DFT results

| Compound | Symmetry | System | Theory | Remark | Calculated Eg [eV] | observed |
|---|---|---|---|---|---|---|
| C17H10N5O8S4 | P-1, #2 | - | DD-r²SCANH | doubtful: the k-mesh, or the interpolation on it, may be too coarse | 1.66 | - |
| La2GeCl2 | R-3m | +0.8% biaxial strain in the (0001) plane | HSE06+D3 | - | 0.83 | - |
| Y2H2FBr3 | P3m1, #156 | lattice parameters set to Sc2H2FBr3 values | MVS | - | 3.95 | - |
| C7H6N4O | P-1, #2 | - | PBE0 | - | 3.62 | - |
| mercurous fluoride | I4/mmm, #139 | under 1.5 GPa | HSE06+D3 | doubtful: two programs disagree under rev-vdW-DF2 | 2.18 | - |
| NaGaCl3Br | Cm | Cm order with 44% unlike pairs | TASK | - | 5.54 | - |
| barium magnesium fluoride | Cmcm, #63 | under uniaxial strain of +2% in the [010] direction | DFT-HSE06 | - | 9.08 | unstrained BaMgF4 (Cmc21): optical gap 9.5 eV (absorption onset from transmission and excitation spectra) |
| Sr3In3Ge2NbO14 | P321, #150 | - | DFT-HSE06 | - | 4.41 | - |
| Zr2PdAuGa2 | P-3m1, #164 | ordered P-3m1 structure with 38% unlike-atom pairs | DFT-HSE06 | - | 0.00 | - |
| AgBi3S5 | C2/m, #12 | ε_biax = +3% in the (100) plane, all other strains zero | DFT-r2SCAN | - | 0.66 | unstrained AgBi3S5 (C2/m): band gap 0.6 eV (polycrystal, 295 K, diffuse reflectance absorption edge) |
| RuInF6 | R-3m | - | HISS | not the ground state | 0.74 | - |
| SrZnGeSe4 | Ama2, #40 | - | HLE17 | - | 2.01 | - |
| Ca2Au3Ga | R-3m, #166 | lattice parameters set to Ca2Pd3Ga values | DFT-HSE06 | - | 0.00 | - |
| CoTi2Si2 | C2/m, #12 | - | DFT (LDA) | - | 0.00 | - |
| BaSbO3 | C2/m, #12 | under uniaxial strain of +1.5% in the [001] direction | DFT-HSE06 | doubtful: the k-points may have missed a band edge, or a crossing of bands | 1.57 | unstrained BaSbO3 (breathing-distorted cubic perovskite, Fm-3m): smallest direct gap 2.54 eV (powder, 300 K, diffuse reflectance spectroscopy) |
| Mn3IrRhTe8 | Cm, #8 | under 4 GPa | HSEsol | doubtful: it relaxed to a cell whose proportions differ from the given one's by over 8% | 0.00 | - |
| Sc2TiN3 | P-3m1, #164 | - | DFT-HSE06 | - | 0.00 | - |
| Sr2ZrSnO6 | P21/c | - | MS1 | - | 4.70 | - |
| PbMg4S3Se2 | Imm2, #44 | - | DFT-HSE06 | - | 2.21 | - |
| carbon ditelluride | Pbcn, #60 | under 1.5 GPa | GW (G₀W₀@r²SCAN) | - | 1.16 | - |
| Pd5Li2Sb | I4/mmm, #139 | - | PBEsol+DMFT | - | 0.00 | - |
| InGa6P4Sb3 | Cm, #8 | - | DFT-HSE06 | - | 0.74 | - |
| C6H12N2PdS4 | P-1 | - | HSE06+D3 | - | 3.42 | - |
| Ta5VCo10 | Immm, #71 | ε_biax = +1.5% in the (001) plane | DFT-HSE06 | - | 0.00 | - |
| Ag2TlNbO4 | I-42m | on the lattice of Na2TlNbO4 | DFT-PBEsol | - | 1.74 | - |
| Eu3Mg4Y | P4/mmm, #123 | - | DFT-HSE06 | - | 0.00 | - |
| Cd2SiTe4 | I-42m, #121 | lattice parameters set to Hg2SiTe4 values | DD-r²SCANH | - | 2.38 | - |
| RuGe | P63/mmc, #194 | NiAs-type before relaxation | DFT-HSE06 | - | 0.00 | RuGe (B20 cubic, P213): band gap 0.15 eV (ceramic, electrical resistivity) |
| BaGa4O7 | Pmn21 | +0.5% biaxial strain in the (001) plane | DD-r²SCANH | - | 6.11 | - |
| SnSbO4 | I-4m2, #119 | lattice parameters set to SnBiO4 values | optB88-vdW | - | 0.00 | - |
| Au4Cu3Hg | I4/mmm, #139 | - | DFT (LDA) | - | 0.00 | - |
| potassium aluminate | Pbca, #61 | - | DD-r²SCANH | - | 8.20 | - |